According to r²SCAN, cubic GeTe has a volume per atom of 26.7 Å³/atom. In the lab, it shows a volume of 27.16 Å³/atom (diffraction). At the SevenNet-l3i5 (machine-learned potential) level, orthorhombic Sr2TiSnO6 in #25 shows a volume per atom of 13.2 Å³/atom. According to GGA-PBE, orthorhombic HfMoO5 in #31 (under uniaxial strain of +1.2% in the [010] direction) has a volume per atom of 14.6 Å³/atom. At the GGA-PBEsol level, tetragonal PtCuAl4 in #123 shows a volume per atom of 16.7 Å³/atom. At the MACE-MPA-0 (machine-learned potential) level, CdIn2GeO6 in P-6m2 shows a volume per atom of 13.8 Å³/atom. At the rev-vdW-DF2 level, GeO in Cmc21 shows a volume per atom of 15.1 Å³/atom. At the GGA-PBEsol level, rhombohedral ordered Hg0.8Zn0.2Se in #160 shows a volume per atom of 27.6 Å³/atom. According to SevenNet-0 (machine-learned potential), rhombohedral Mo6SnS8 in #148 (ε_biax = +1.6% in the (10-10) plane) has a volume per atom of 19.2 Å³/atom. In the lab, unstrained Mo6SnS8 (R-3) shows a volume of 18.43 Å³/atom (diffraction). According to GGA-PBE, Pd in Fm-3m has a volume per atom of 15.4 Å³/atom. Measurements on Pd (Fm-3m) find a volume of 14.71 Å³/atom (diffraction). At the rVV10 level, monoclinic CaZnCl4 in #10 shows a volume per atom of 24.4 Å³/atom. At the GGA-PBEsol level, tetragonal Sn2FeTaO6 in #123 shows a volume per atom of 12.3 Å³/atom. At the PET-OMAD-S (machine-learned potential) level, monoclinic ordered Zr0.5Ti0.5SnS4 in #12 (ε_biax = -1.2% in the (001) plane) shows a volume per atom of 21.6 Å³/atom. According to rigid-ion Morse (force field), tetragonal Sr2CaTi2O7 in #107 (ε_biax = +0.75% in the (100) plane) has a volume per atom of 12.8 Å³/atom. At the GGA-PBEsol level, monoclinic BAl3N4 in #8 shows a volume per atom of 9.3 Å³/atom. At the PBE+D3(BJ) level, rock-salt LaAs in Fm-3m (-1.2% biaxial strain in the (001) plane) shows a volume per atom of 28.3 Å³/atom. In the lab, unstrained LaAs (Fm-3m) shows a volume of 28.72 Å³/atom (diffraction). At the GGA-PBE level, TiSiO4 in P-421m shows a volume per atom of 9.3 Å³/atom. According to EAM (force field), monoclinic Fe2Co2Pd3Ni in #10 has a volume per atom of 12.8 Å³/atom. According to GGA-PBEsol, hexagonal YRu3Si2 in #191 has a volume per atom of 15.7 Å³/atom. According to GGA-PBE, trigonal ordered Hg0.5Zn0.5S0.5Se0.5 in #156 (ε_biax = -4.5% in the (0001) plane) has a volume per atom of 23.7 Å³/atom. At the PBE+D3(BJ) level, monoclinic ordered MoS0.75Te1.25 in #6 (ε_biax = +3% in the (001) plane) shows a volume per atom of 22.8 Å³/atom. At the SevenNet-0 (machine-learned potential) level, LiBaBi in P-62m (+1% uniaxial strain along [0001]) shows a volume per atom of 35.4 Å³/atom. At the GGA-PBEsol level, La2Lu2N3F3 in Pm shows a volume per atom of 15.4 Å³/atom. According to MACE-MPA-0 (machine-learned potential), orthorhombic Pb3C2Ge in #20 has a volume per atom of 22.7 Å³/atom. At the GGA-PBEsol level, BC8 Si shows a volume per atom of 18.0 Å³/atom. Measurements on Si (Ia-3) find a volume of 18.26 Å³/atom (diffraction).